First-principles data

Calculations on Pt3SSe5 (R3) (+3% biaxial strain in the (0001) plane) with PBE+D3(BJ) yield an E$_{strain}$ of 20.78 meV per atom and a direction-averaged in-plane stress σ$_{ip}$ (positive for tension) of 5.637 GPa.
With GGA-PBE, we obtain for Cu$_2$Cd$_3$P$_{10}$ (R3m) an electron effective mass of 0.23 m₀.
With MACE-MPA-0 (machine-learned potential), we obtain for CoZnTe2 (P3m1) a B$_0$ of 39 GPa.
With GGA-PBE, we obtain for Fe$_7$Si$_4$ (P-6m2) (at the lattice parameters of Fe$_7$Ge$_4$) a DOS near E$_F$ (about ±0.4 eV) of 0.866 states/eV per atom, a spin polarization around the Fermi energy of -31.31 % and a highest spin moment of any atom of 2.392 Bohr magnetons.
Calculations on AlBNAs (R3m) (at the lattice parameters of AlBNP) with PBE+D3(BJ) yield a softest optical mode frequency at q = 0 (negative if unstable) of 145.2 cm^-1.
Calculations on α-Al2O3 (R-3c) (at 15 GPa) with GGA-PBEsol yield a volume change of -5.352 %.
With PBE+D3(BJ), we obtain for SiS$_2$ (P2$_1$/c) a static ε$_r$ of 6.2.
With WC, we obtain for Pb2ZrSnO6 (I4mm) a m$_h$* (harmonic average over directions) of 0.654 m₀.
With HSE06+D3(BJ), we obtain for GaAl4P4As (R3m) (at 6 GPa) a calculated energy gap of 1.95 eV.
With PBE+D3(BJ), we obtain for W2S3Se (P3m1) (+2% uniaxial strain along [11-20]) a m$_h$* (harmonic average over directions) of 0.657 m₀, an E$_{strain}$ of 4.742 meV per atom and an axial stress under uniaxial loading (tensile positive) of 4.216 GPa.
With GFN1-xTB (tight binding), we obtain for Si$_3$C$_2$Ge (Cmc2$_1$) (4 GPa) (remark: doubtful: it relaxed to a cell whose proportions differ from the given one's by over 8%) an atomic volume of 14.6 Å³ per atom.
Calculations on Hf$_3$S$_2$Se$_3$Te (P3m1) with PBE+D3(BJ) yield an atomic volume of 23.9 Å³ per atom.
Calculations on cubic BaMoO$_3$ (6 GPa) with GGA-PBEsol yield a DOS near E$_F$ (about ±0.2 eV) of 0.350 states/eV per atom.
With GGA-PBEsol, we obtain for InGaSbAs (R3m) an atomic volume of 28.6 Å³ per atom.
With MACE-MPA-0 (machine-learned potential), we obtain for Ru$_3$IrO$_8$ (Cmmm) (biaxially strained by +1% in the (010) plane) an atomic volume of 11.1 Å³ per atom.
Calculations on In3Al2P5 (R3m) (+2.4% uniaxial strain along [0001]) with MACE-MPA-0 (machine-learned potential) yield an atomic volume of 24.4 Å³ per atom.
Calculations on HfNb$_3$O$_8$ (Immm) (biaxially strained by -1% in the (001) plane) with MACE-MPA-0 (machine-learned potential) yield an E$_{strain}$ of 3.622 meV per atom and a direction-averaged in-plane stress σ$_{ip}$ (positive for tension) of -4.839 GPa.
With SevenNet-l3i5+D3(BJ) (machine-learned potential), we obtain for 2H-WSe$_2$ (P6$_3$/mmc) (under biaxial strain of +1% in the (0001) plane, other dimensions fixed) an E$_{strain}$ of 2.823 meV per atom and a direction-averaged in-plane stress σ$_{ip}$ (positive for tension) of 2.219 GPa.
With GGA-PBE, we obtain for K$_3$Cd$_2$Cl$_7$ (I4/mmm) (biaxially strained by -1.5% in the (100) plane) (remark: doubtful) a m$_h$* (harmonic average over directions) of 1.775 m₀.
Calculations on a two-dimensional structure of Sn$_2$ZrPtS$_4$Se$_4$ (uniaxial ΔL/L$_0$ = +0.75% along the in-plane direction orthogonal to a shortest lattice vector) with GGA-PBEsol yield an EA of 5.29 eV.
With MACE-MPA-0+D3(BJ) (machine-learned potential), we obtain for beta-KBiS$_2$ a Hill shear modulus of 23.72 GPa, a Young's modulus E in the Hill approximation of 59.39 GPa, an elastic stiffness coefficient c$_{11}$ of 77.76 GPa, an elastic stiffness coefficient c$_{12}$ of 23.34 GPa, an elastic stiffness coefficient c$_{13}$ of 26.22 GPa and an elastic stiffness coefficient c$_{33}$ of 55.49 GPa.
With rev-vdW-DF2, we obtain for InScAsCl (R3m) a calculated energy gap of 1.30 eV.
When MgZnO2 (alloy, P63mc) is measured, the band gap is 4.5 eV (film). With GLLB-SC, we obtain for MgZnO2 (Pm) (+1.5% shear strain between [001] and [010]) a calculated minimum direct energy gap of 3.817 eV.
With DFT-LDA, we obtain for PbHgSe$_2$ (P-4m2) an atomic volume of 32.4 Å³ per atom.